First-principles data

trigonal CoP2O6 (P-31m, #162), at the lattice parameters of CoAs2O6 / optPBE-vdW / net moment: 0.3 μB per atom
HP1-SiS2 (P21/c), -3.6% uniaxial strain along [001], other dimensions held / vdW-DF-C09 / mean electron mass: 0.50 electron masses
monoclinic BiNiNb2 (P21/m, #11), +1% biaxial strain in (010), no Poisson relaxation / r2SCAN / density of states within about 0.2 eV of the Fermi level: 0.826 states/eV per atom / energy relative to the unstrained cell: 3.140 meV/atom / mean in-plane stress, positive in tension: 2.593 GPa
triclinic C8H10INO (P-1, #2) / r²SCAN+D3(BJ)-ATM / energy of formation: -0.3 eV per atom
monoclinic V2Ta2SrO11 (Cm, #8) / r2SCAN / volume: 15 Å³ per atom
tetragonal SnInMgSb (P4mm, #99), ε_[001] = +0.75%, uniaxial / LDA (remark: doubtful) / density of states within about 0.2 eV of the Fermi level: 0.418 states/eV per atom / mean Fermi velocity: 9.064 10⁵ m/s
antiperovskite InSc3N (Pm-3m, #221), (111) biaxial strain, ε = +2.4% / r²SCAN-L / computed band gap: 0.0 eV
L12 Pt3Hf / HSE06 / density of states within about 0.2 eV of the Fermi level: 0.052 states/eV per atom / shear modulus (Hill average): 125.2 GPa / Young's modulus (Hill average): 322.1 GPa / elastic constant C11: 383.7 GPa / elastic constant C12: 185.2 GPa / elastic constant C44: 146.2 GPa
tetragonal Zn2Mg2SSe3 (P-421m, #113) / HSE06 / lattice constant a: 5.736 Å / lattice constant c: 11.53 Å / density: 3.926 g/cm³ / mean distance to the nearest neighbour: 2.443 Å
InAlB2N4 (I-42m) / r2SCAN / elastic Debye temperature: 854.9 K
In7P4As3 (R3m), R3m order with 29% unlike pairs / PBEsol (remark: without LO-TO splitting) / top optical phonon: 324 cm⁻¹
V (Im-3m) / PBEsol / density of states within about 0.2 eV of the Fermi level: 1.742 states/eV per atom / mean Fermi velocity: 4.067 10⁵ m/s
W3TaS2Se4Te2 (P3m1) / SevenNet-0 (machine-learned potential) (remark: doubtful: it includes the strain energy of another functional's geometry) / energy of formation: -0.6 eV per atom
monoclinic C2H2N6O4 (P21/c, #14), under 1.5 GPa pressure / r²SCAN+D4 / volume: 10 Å³ per atom [expt.: C2H2N6O4 (P21/c) at ambient pressure: volume = 11.47 Å³/atom (293 K, diffraction)]
trigonal AlGa7N4P4 (P3m1, #156) / PET-OMat-S (machine-learned potential) (remark: without LO-TO splitting) / top optical phonon: 604 cm⁻¹
C8H6Te2 (P21/c) / GW (G0W0@PBEsol) / computed band gap: 3.3 eV
Cd6S2Se3Te (Pm) / GLLB-SC / hole mass (harmonic mean over directions): 0.310 m_e
Al3InP4S12Se4 (P1) / LDA / hole mass (harmonic mean over directions): 0.934 m_e
AgRu (P4/mmm), on the lattice of AgCu / LDA / density of states within about 0.2 eV of the Fermi level: 1.447 states/eV per atom / mean Fermi velocity: 3.437 10⁵ m/s
orthorhombic NiPd5Mn6 (Immm, #71) / PET-OMat-S (machine-learned potential) (remark: not the ground state; without LO-TO splitting) / top optical phonon: 220 cm⁻¹
BaMoF6 (R-3) / MS-B86bl / net moment: 0.2 μB per atom
hexagonal Co7Mn (P-6m2, #187) / HSEsol / net moment: 2.1 μB per atom
orthorhombic MoWTa6 (Fmmm, #69) / r2SCAN / volume: 17 Å³ per atom
triclinic C6H7IO3 (P1, #1) / r²SCAN+D3(BJ) (remark: doubtful) / hole mass (harmonic mean over directions): 5.814 m_e